Calculated properties

LiSiNO (Pmmn) | DFT (r2SCAN) (remark: doubtful) | harmonic mean of the directional hole effective masses: 0.701 mₑ
MgMnCl4 (P2/m) | r2SCAN+rVV10 | arithmetic mean of the Voigt and Reuss shear moduli: 13.80 GPa | Young's modulus (Voigt–Reuss–Hill average): 34.84 GPa | maximum local spin moment: 4.522 Bohr magnetons | Hill-averaged Poisson ratio: 0.262
Ga5Sb3Se3 (Pmm2) | hybrid DFT (HSE06) (remark: doubtful: it includes the strain energy of another functional's geometry) | E_form: -0.42 eV/atom
TeO₃ (R3̄c), -2.4% uniaxial strain along [0001], other dimensions held | HSE06+BSE | Eb^exc of the direct-exciton ground state: 0.386 eV | refractive index at 589 nm including excitonic effects: 2.153
Pt₃Ni₅Ge₃Si₅ (Cm) | HISS | DOS near EF (about ±0.4 eV): 0.224 states/eV per atom
Zr₅Al₄ (P6₃/mcm) | DFT (r2SCAN) | a: 8.442 Å | c-axis lattice parameter: 5.792 Å | theoretical density: 5.241 g/cm3 | average nearest-neighbor distance ⟨dNN⟩: 2.857 Å; vs experimental value: a = 8.431, c = 5.775 Å (hexagonal Ti5Ga4-type, 300 K, powder XRD)
ZrMoN₂ (P6̄) | TPSS | V/N: 11.8 Å^3/atom
Lu2FeO4 (I4/mmm), on the lattice of La2FeO4 | DFT-PBEsol | average nearest-neighbor distance ⟨dNN⟩: 2.061 Å | ⟨dNN⟩ (Lu site, 9-fold coordination): 2.619 Å
InF₃ (R3̄c), -1% biaxial strain in the (0001) plane | PBE0@PBE | calculated electronic band gap: 7.17 eV; vs experimental value: unstrained InF3 (R-3c): band gap 8.2 eV
Sc₃P₂Bi (P6₃/mmc), -1.5% uniaxial strain along [0001] | PET-OMat-S (machine-learned potential) | E_strained − E_unstrained: 2.138 meV per atom | axial stress under uniaxial loading (tensile positive): -2.077 GPa
TaTi₅ (P6/mmm) | r2SCAN+rVV10 (remark: doubtful: it includes the strain energy of another functional's geometry) | E_form: 0.02 eV/atom
CdSiO₃ (Pnma) | DFT (r2SCAN) | V/N: 9.2 Å^3/atom; vs experimental value: CdSiO3 (P21/c): volume 12.62 Å³/atom (293 K, diffraction)